Simulation summary

Compound; Space group; Case; measured; Method; Remark; Result
SrAuBi; P6₃/mmc; biaxially strained by +1% in the (101̄0) plane; unstrained SrAuBi (P63/mmc): volume = 28.80 Å³/atom (diffraction); DFT-PBE; -; volume 31.2 Å³/atom
KLi7O4; P-43m; -; -; HSE06@PBE; -; calculated band gap 5.45 eV
RbK₅Cl₆; C2/m; -; -; DFT-r2SCAN; -; calculated smallest direct gap 5.798 eV
CaFCl; P4/nmm; biaxially strained by +0.75% in the (001) plane; -; DFT (LDA); -; strain normal to the (001) plane -0.899 %
ZrSiO4; P21212; -; ZrSiO4 (zircon, I41/amd): electronic permittivity = 3.84 (at optical frequencies, approximate), refractive index = 1.923 (at 589 nm, approximate); DFT-PBEsol; -; "lowest optical phonon at the zone centre (negative if imaginary) -103.1 cm⁻¹; mean electronic relative permittivity 4.718; long-wavelength refractive index (mean over directions) 2.172"
BN; F-43m; +1.5% biaxial strain in the (111) plane; -; CHGNet 0.3.0 (machine-learned potential); -; "energy relative to the unstrained cell 6.136 meV/atom; mean in-plane stress, positive in tension 10.56 GPa"
Au; Fm-3m; -; shear modulus = 28 GPa (hard), Young's modulus = 78.5 GPa (300 K), C11 = 190 GPa (fcc, 298 K), C12 = 157 GPa (fcc, single crystal, 298 K), C44 = 42 GPa (fcc, 298 K); EAM (force field); -; "shear modulus (Hill average) 30.07 GPa; Young's modulus (Hill average) 84.44 GPa; elastic constant C11 168.8 GPa; elastic constant C12 135.3 GPa; elastic constant C44 44.50 GPa"
InAlAsSb; Ima2; Ima2 atomic arrangement; -; r2SCAN0; doubtful: it includes the strain energy of another functional's geometry; energy relative to the Pm order -4.479 meV/atom